Computed values

* ZnNi2V in P4/mmm, aluminum substitutional on zinc (Al_Zn), 1 in 8: DFT-PBEsol substitution energy -0.64 eV
* Li3Cs3As2 in R-3m: DFT-PBEsol calculated widest gap near the Fermi level 1.049 eV, calculated gap between filled and empty levels 1.049 eV
* (11-20)-oriented PdSrP surface in P-6m2, 8.2 Å film: DFT-PBEsol calculated band gap 0.00 eV
* HgAgSCl in Pmma: PET-OMat-S (machine-learned potential) shear modulus (Hill average) 5.88 GPa, Young's modulus (Hill average) 16.33 GPa, highest zone-centre vibration of the computed cell 332.3 cm⁻¹, Poisson's ratio (Hill average) 0.388, longitudinal speed of sound in a polycrystal 2.370 km/s, transverse speed of sound in a polycrystal 1.013 km/s
* (010)-oriented Nb2Ta3C5 surface in Immm, 4.4 Å film: SevenNet-0 (machine-learned potential) surface energy 1.28 J/m²
* (110)-oriented Au4PdCa5 surface in P4/mmm, 5.0 Å film: DFT-HSE06 (remark: doubtful: it includes the strain energy of another functional's geometry) surface energy 0.58 J/m²
* InGaTe2 in P3m1, Tl substituting for In (site 1 of 4), 25% Tl: B1WC calculated widest gap near the Fermi level 0.788 eV, calculated gap between filled and empty levels 0.788 eV
* Al3In2As4Sb in I-4m2, sulfur substitutional on arsenic (S_As) (site 2 of 2), 1 in 12: DFT-HSE06 (remark: doubtful: it includes the strain energy of another functional's geometry) substitution energy 0.69 eV
* Ni3Pt13 in Amm2: DFT-PBEsol lattice constant a 7.703 Å, lattice constant b 7.685 Å, lattice constant c 7.729 Å
* Pt2YGe in P6_3/mmc: vdW-DF3-opt1 (remark: doubtful: it includes the strain energy of another functional's geometry) energy of formation -0.98 eV per atom
* (010)-oriented HgAg2SiSe3Te surface in Cm, 16.7 Å film: vdW-DF2 electron affinity 5.04 eV
* Fe6Cr2V in Immm: DFT-PBEsol (remark: doubtful) energy of formation -0.01 eV per atom
* (001)-oriented TiSbTe surface in Immm, 12.9 Å film: DFT-r2SCAN density of states within about 0.2 eV of the Fermi level 0.638 states/eV per atom
* Nb2MoAl3N6 in P3m1: r2SCAN+rVV10 density of states within about 0.4 eV of the Fermi level 0.453 states/eV per atom
* La3AuS6 in P-1: SevenNet-0 (machine-learned potential) energy of formation -1.61 eV per atom
* (100)-oriented Fe4NbB2 surface in Cmmm, 6.7 Å film: PBEsol+DMFT calculated band gap 0.00 eV
* (100)-oriented Ni3BaP2 surface in C2/m, 6.6 Å film: MS-B86bl (remark: doubtful: it includes the strain energy of another functional's geometry) surface energy 0.90 J/m²
* BaHCl2 in P2/m: DFT-r2SCAN (remark: doubtful) mean electron mass 0.66 electron masses
* Sn2NbS6 in R-3, neutral lithium in an interstitial position (Li_i), 36-atom cell, from the pure elements: vdW-DF (remark: doubtful: it includes the strain energy of another functional's geometry) defect formation energy -2.36 eV
* (110)-oriented Sn2Ni3Sb surface in Cmcm, 17.7 Å film: r2SCAN+rVV10 density of states within about 0.2 eV of the Fermi level 0.528 states/eV per atom
* TiZrTe4 in P2/m, tin substitutional on titanium (Sn_Ti), 1 in 4: MS1 density of states within about 0.4 eV of the Fermi level 0.349 states/eV per atom
* BiZr2Sc2As in I4mm, lead substitutional on bismuth (Pb_Bi), 1 in 5: r2SCAN+SOC density of states within about 0.4 eV of the Fermi level 0.847 states/eV per atom
* Pt2RhSc in P4/mmm, neutral platinum-on-scandium antisite defect (Pt_Sc), 32-atom cell, from the pure elements: r2SCAN+SOC defect formation energy 3.88 eV
* Zn3Sc2Si in Fmmm, neutral vacant scandium site (Va_Sc) (next to 2 Sc, 2 Si and 10 Zn), 36-atom cell, from the pure elements: DFT-PBEsol defect formation energy 2.81 eV
* (10-11)-oriented Co6TaSi6 surface in P6/mmm, 3.6 Å film: DFT-PBEsol work function 4.87 eV
* Al6CoLa in P4/mmm, gallium substitutional on aluminum (Ga_Al) (5-fold site), 1 in 24: r2SCAN+SOC density of states within about 0.4 eV of the Fermi level 0.378 states/eV per atom
* SnGeSi4C4 in Cm: DFT-r2SCAN mean distance from Si to its 4 nearest neighbours 2.019 Å, mean distance from C to its 4 nearest neighbours 1.989 Å
* common salt: DFT-PBEsol lattice constant a 5.610 Å, density 2.198 g/cm³, mean distance to the nearest neighbour 2.805 Å, mean distance from Cl to its 6 nearest neighbours 2.805 Å [experimental value: a = 5.64 Å (298 K), density = 2.16 g/cm³ (300 K)]
* InGaAl2N4 in C2/m, (010) surface, 7.5 Å film: PET-OMat-S (machine-learned potential) surface energy 1.95 J/m²
* In3Rh3Nb3Li2Na in Imm2: DFT-r2SCAN (remark: doubtful) hole mass (harmonic mean over directions) 0.330 m_e
* TaW3S5Se3 in P1: rVV10 density of states within about 0.4 eV of the Fermi level 0.288 states/eV per atom
* SnLi4O4 in Cmcm: rigid-ion Morse (force field) bulk modulus 96 GPa